First-principles data

compound; symmetry; system; theory; remark; mean atomic volume [Å3/atom]; measured
monoclinic AgHfBi2Te4; P2/m; 2 GPa; rMS-RPBEl; -; 28.4; -
RuPd3; Pm-3m; -; DFT-PBEsol; -; 14.2; -
orthorhombic BaPbTi2O6; Amm2; uniaxial [010] strain of +2.4%; DFT (r2SCAN); -; 13.0; -
monoclinic Li8WSe3O16; P2; -; DFT-PBEsol; -; 10.0; -
NbGe2; I4/mmm; +1.5% biaxial strain in the (001) plane; HISS; -; 16.3; -
rhombohedral Cd2Zn3SSe4; R3m; -; MACE-MPA-0 (machine-learned potential); -; 25.5; -
BiFeO3; P4mm; -; r2SCAN+rVV10; -; 12.9; BiFeO3 (R3c): volume = 12.36 Å³/atom (296 K, diffraction)
cubic SrHfO3; -; -; MACE-MPA-0 (machine-learned potential); -; 14.2; -
Pd4AuCuSn2; Pmmm; -; PET-OMat-S (machine-learned potential); -; 16.6; -
monoclinic In5BP6; C2/m; -; AM05; -; 19.4; -
orthorhombic B7N3P3As; Imm2; -; PET-OMAD-S (machine-learned potential); -; 9.2; -
trigonal Mo3MnAl2C2; P3m1; -; DFT (r2SCAN); -; 12.8; -
Li2AgAuP4; P1; -; DFT (r2SCAN); -; 18.0; -
orthorhombic LiCN; Pnma; -; PET-OMAD-S (machine-learned potential); -; 16.9; volume = 17.69 Å³/atom (diffraction)
tetragonal Ba4CuAuAs2; P4/mmm; -; DFT (r2SCAN); -; 31.4; -
monoclinic Nb2InO6; C2/m; 8 GPa; DFT-PBEsol; -; 12.4; -
9R-BaRuO3; -; uniaxial [1-100] strain of +1.5%; DFT (r2SCAN); -; 13.8; unstrained BaRuO3 (R-3m): volume = 13.78 Å³/atom (diffraction)
RbTe; P-62m; at 1 GPa; CHGNet 0.3.0 (machine-learned potential); -; 43.5; -
tetragonal BaHfPb2O6; P4mm; -; DFT (r2SCAN); -; 15.0; -
orthorhombic Ni5Al6; Immm; -; r2SCAN+rVV10; -; 12.4; -
trigonal Co2PtAl3; P3m1; -; SevenNet-0 (machine-learned potential); -; 14.5; -
monoclinic Ru5NiSi6; C2/m; -; DFT (r2SCAN); -; 12.2; -
tetragonal VPd6In; P4/mmm; 2.5 GPa; DFT (r2SCAN); -; 15.0; -
tetragonal Fe5Ge; P4/mmm; -; DFT (r2SCAN); -; 12.1; -
rhombohedral Co5Cu3; R-3m; under biaxial strain of +0.75% in the (0001) plane; EAM (force field); -; 11.5; -
tetragonal SmIn2O4Cl; P4/mmm; -; hybrid DFT (HSE06); -; 16.6; -
corundum-type Mg4Ta2O9; -; -; SevenNet-l3i5 (machine-learned potential); -; 11.1; volume = 10.82 Å³/atom (diffraction)
rhombohedral CaZnAsH; R-3m; -; DFT (r2SCAN); -; 17.8; -
tetragonal Ti8Ru; I4/mmm; 12 GPa; SOGGA11; -; 15.8; -
monoclinic CoSe2; C2/m; -; DFT (r2SCAN); -; 17.1; CoSe2 (Pa-3): volume = 16.76 Å³/atom (diffraction)
trigonal Ga2Al4AsBi5; P3m1; under biaxial strain of +2% in the (11-20) plane; DFT (r2SCAN); -; 31.4; -
rhombohedral ZrCo5Al2; R-3m; -; DFT-PBEsol; doubtful; 12.2; -